Simulation summary

When Ga2PSb [R3m] (on the lattice of Ga2PAs) is calculated with LDA (remark: doubtful), the density of states N(E) averaged over approximately EF ± 0.2 eV is 0.035 states/eV per atom.
We ran PET-OMat-S+D3(BJ) (machine-learned potential) on AlB5N6 [P-62m] (-4.5% uniaxial strain along [1-100]) and found that its volume is 9.0 Å³/atom.
When Mg2ZnO3 [P-3m1] (-2.4% uniaxial strain along [0001]) is calculated with PBE, the volume is 9.7 Å³/atom.
We ran PBEsol on Y2BiO2 [I4/mmm] (+0.75% biaxial strain in the (001) plane) and found that its volume is 19.9 Å³/atom.
We ran rev-vdW-DF2 on SnGeSeTe [Pmc21] (-2% biaxial strain in the (100) plane) (remark: doubtful: the gap is so narrow that the bands may be inverted) and found that its hole effective mass (harmonic mean over directions) is 0.153 m_0.
We ran LDA on Zn2SnGeO6 [R3] (+2% uniaxial strain along [0001]) and found that its mean strain normal to the load axis is -0.424 %.
When Sr2ZrTiO6 [P4mm] is calculated with HSE06, the calculated E_gap is 4.12 eV.
When face-centered cubic Ti is calculated with AM05, the density of states at the Fermi level is 1.637 states/eV per atom and the Fermi-surface average of vF is 3.611 10⁵ m/s.
When Sn2GeC [P-4m2] (-1% biaxial strain in the (001) plane) is calculated with PBEsol, the Fermi-surface average of vF is 3.979 10⁵ m/s, the strain energy is 1.807 meV atom⁻¹ and the mean biaxial stress (tension positive) is -1.233 GPa.
When Hg2Mg4Se3Te3 [P3m1] is calculated with r2SCAN+D3(BJ), the volume is 30.1 Å³/atom.
When Zr3VN [Cmcm] is calculated with PBE, the net magnetic moment μ is 0.45 μB per atom.
We ran PBEsol on Pt10PbSnSi2 [Pmmm] (+1.8% shear strain between [100] and [010]) and found that its calculated E_gap is 0.00 eV.
When Gd2CoGa4Al4 [P4/mmm] is calculated with PBE, the density of states N(E) averaged over approximately EF ± 0.4 eV is 0.420 states/eV per atom, the spin polarisation near the Fermi level is -19.06 % and the largest atomic spin magnetic moment is 6.778 Bohr magnetons.
We ran SevenNet-l3i5 (machine-learned potential) on CaAgCoAs2 [I-4m2] (-0.5% biaxial strain in the (001) plane) and found that its strain energy is 0.226 meV atom⁻¹ and its mean biaxial stress (tension positive) is -0.385 GPa.
When Sc3Al2N5 [C2/m] is calculated with PET-OMAD-S (machine-learned potential), the volume is 10.1 Å³/atom.
When WCo3 [Pmmm] (spins ferromagnetic) is calculated with PBE, the density of states N(E) averaged over approximately EF ± 0.4 eV is 1.057 states/eV per atom, the spin polarisation near the Fermi level is -26.61 % and the largest atomic spin magnetic moment is 1.455 Bohr magnetons.
When In4Al4As7Sb [Pm] (-0.5% biaxial strain in the (001) plane) is calculated with PBE, the volume is 27.0 Å³/atom.
Measurements on LaFeO3 (orthorhombic perovskite, Pnma) at ambient pressure find a saturation moment per atom of 0.0088 μB (single crystal, in a saturating field, weak ferromagnetic moment of canted antiferromagnet). We ran PBEsol on LaFeO3 [Pm-3m] (at 20 GPa) and found that its net magnetic moment μ is 0.49 μB per atom.
We ran PET-OMat-S (machine-learned potential) on Ni3Hg2Ga [P4/mmm] (-0.75% uniaxial strain along [110]) and found that its volume is 14.6 Å³/atom.
We ran LDA on Mn2PBr [P3m1] (remark: doubtful: it includes the strain energy of another functional's geometry) and found that its E_form is 0.11 eV atom⁻¹.
We ran SCAN on ordered In0.5Al0.5N [P-6m2] and found that its average electron effective mass is 0.16 m_0.
We ran LDA on AlSn [P63/mmc] and found that its density of states N(E) averaged over approximately EF ± 0.2 eV is 0.440 states/eV per atom and its Fermi-surface average of vF is 10.90 10⁵ m/s.
When ordered AlSe0.5S0.5 [P3m1] is calculated with PBE+D3(BJ), the calculated direct gap Eg,dir is 2.343 eV.
We ran PBE on AuNi3Sn4 [P2/m] and found that its density of states N(E) averaged over approximately EF ± 0.2 eV is 0.498 states/eV per atom.
We ran SevenNet-l3i5 (machine-learned potential) on Co2Ni2SnGe [P3m1] and found that its volume is 12.8 Å³/atom.
We ran MACE-MPA-0 (machine-learned potential) on AuGa3 [Amm2] and found that its G_VRH is 7.46 GPa, its Young's modulus (Voigt–Reuss–Hill average) is 21.29 GPa, its Poisson's ratio νH in the Hill approximation is 0.428, its vL (polycrystal) is 2.567 km/s, its isotropic aggregate VS is 0.913 km/s and its Debye temperature derived from elastic moduli is 116.1 K.
Experimentally, unstrained BaTiO3 (P4mm) has a highest zone-centre phonon of 515 cm⁻¹ (single crystal, Raman). When tetragonal BaTiO3 (+2.4% biaxial strain in the (100) plane) is calculated with PBE+U (remark: without LO-TO splitting), the highest phonon wavenumber at q = 0 (without LO–TO splitting) is 468 cm-1.
We ran PBEsol on TaTiC2 [P4/mmm] (at 15 GPa) and found that its relative volume change is -4.352 %.
When ordered NiAs0.5Sb0.5 [P-6m2] is calculated with PBE, the cell length a is 3.815 Å, the c is 5.113 Å, the ρ is 8.091 g/cm^3, the nearest-neighbor distance averaged over all atoms is 2.494 Å, the shortest As–neighbor distance in the first coordination shell is 2.518 Å and the longest As bond length in the first coordination shell is 2.518 Å.
When NaBiHf2O6 [R3] (at 4 GPa) is calculated with PBE, the average electron effective mass is 0.54 m_0.
We ran PET-OMat-S (machine-learned potential) on Sn2AuIn [Fm-3m] and found that its C11 is 42.71 GPa, its C12 is 57.93 GPa and its C44 is -49.80 GPa.
We ran PBEsol on SrHfP2 [R-3m] (at 0.5 GPa) (remark: without LO-TO splitting) and found that its highest phonon wavenumber at q = 0 (without LO–TO splitting) is 328 cm-1.